crystal; space group; case; functional; remark; result; expt.
AlIn2PSb2; #8; neutral P-on-Al antisite (PAl) (next to 2 P and 2 Sb), 36-atom cell, μi = μi(pure element); MACE-MPA-0 (machine-learned potential); -; defect formation energy 1.57 eV; -
AlAsGa2N2; #44; In on the Al site (InAl), 1 of 5 replaced; DFT-HSE06; doubtful: it includes the strain energy of another functional's geometry; substitution energy 1.79 eV; -
Bi2LaPd; #129; -; DFT-r2SCAN; -; volume 27.6 Å³/atom; -
Au5Ag4In6; Cm; -; DFT-HSE06; -; density of states within about 0.4 eV of the Fermi level 0.318 states/eV per atom; -
Ti2Te3; C2/m; (010) surface, 5.6 Å film; DFT-r2SCAN; -; density of states within about 0.2 eV of the Fermi level 0.558 states/eV per atom; -
CrB-type scandium monosilicide; -; Hf on the Sc site (HfSc), 1 of 14 replaced; DFT-r2SCAN; -; "lattice constant a 3.978 Å; lattice constant b 9.888 Å; lattice constant c 3.666 Å; mean distance from the doped site to its 7 nearest neighbours 2.797 Å; change in volume per atom -0.614 %"; -
Ge2Pd2SSe; #4; -; DFT-r2SCAN; -; energy of mixing from PdGeS and PdGeSe in the Pca21 structure 8.820 meV/atom; -
Ca2SrTe3(010) surface; #71; slab thickness = 6.4 Å; HSE03; -; theoretical band gap 2.65 eV; -
Br5In2K3; #139; neutral vacancy on the K sublattice (VK) (site 1 of 2), simulation box of 30 atoms; DFT-HSE06; -; "theoretical widest gap near the Fermi level 2.199 eV; theoretical gap between filled and empty levels 0.000 eV"; -
N4Sc4Zr; #87; In on the Sc site (InSc), 1 of 16 replaced; DFT-HSE06; -; substitution energy 4.71 eV; -
Sr2CaNAs; Imma; S substituting for As, 1 in 6; r2SCAN+D3(BJ); doubtful; "net spin moment of the cell 0.105 μB; largest spin moment on one atom 0.003 μB"; -
Pb4SeSnTe4; #107; -; r2SCAN+SOC; doubtful: the gap is so narrow that the bands may be crossed or inverted; theoretical smallest direct gap 0.060 eV; -
Ge5Y2; #59; -; vdW-DF-cx; -; density of states within about 0.4 eV of the Fermi level 0.390 states/eV per atom; -
CeCrS3; Pnma; -; MS0; -; "density of states within about 0.4 eV of the Fermi level 0.275 states/eV per atom; spin polarisation near the Fermi level 83.26 %; largest spin moment on one atom 2.874 μB"; -
D019 Fe3Ga; #194; -; DFT-r2SCAN; -; "density of states within about 0.2 eV of the Fermi level 0.506 states/eV per atom; spin polarisation near the Fermi level -34.17 %; largest spin moment on one atom 2.472 μB"; Fe3Ga (Fm-3m): ordered moment = 1.7 μB (for Fe)
Sr4Cu4Sc3AlN4; I4mm; -; SevenNet-0 (machine-learned potential); -; volume 19.7 Å³/atom; -
Ba4Sb3; #220; Cs on the Ba site (CsBa), 1 of 16 replaced; HSE12; -; density of states within about 0.4 eV of the Fermi level 0.815 states/eV per atom; -
Ca6Mg5Al; C2/m; neutral Ca vacancy (next to 2 Al, 6 Ca and 6 Mg), 24-atom cell; DFT-PBEsol; -; density of states within about 0.4 eV of the Fermi level 0.773 states/eV per atom; -
Se2TeZn3; #156; neutral O interstitial defect (O_i), 48-atom cell, μi = μi(pure element); SevenNet-l3i5 (machine-learned potential); -; defect formation energy -0.19 eV; -
Cr8N; #136; -; DFT (LDA); doubtful: the cells may be in different spin or electronic states, so their differences needn't come from the stated change; density of states within about 0.4 eV of the Fermi level 1.011 states/eV per atom; -
IrNi4(101) surface; #87; slab thickness = 9.0 Å; DFT-r2SCAN; -; net moment 0.81 μB/atom; -
BeGeLi2; #44; -; DFT-PBEsol; -; "shear modulus (Hill average) 56.47 GPa; Young's modulus (Hill average) 129.8 GPa; Poisson's ratio (Hill average) 0.149; longitudinal speed of sound in a polycrystal 6.509 km/s; transverse speed of sound in a polycrystal 4.179 km/s; elastic Debye temperature 592.6 K"; -
Mo4Ta3(0001) surface; #166; slab thickness = 19.5 Å; r2SCAN+SOC; -; density of states within about 0.2 eV of the Fermi level 0.679 states/eV per atom; -
potassium dithiomolybdate (K2MoO2S2); #15; Sb on the S site (SbS), 1 of 8 replaced; r2SCAN+rVV10; doubtful: the moment doesn't fit the electron count, so bands are partly filled on this k-mesh; "net spin moment of the cell 0.500 μB; largest spin moment on one atom 0.135 μB"; -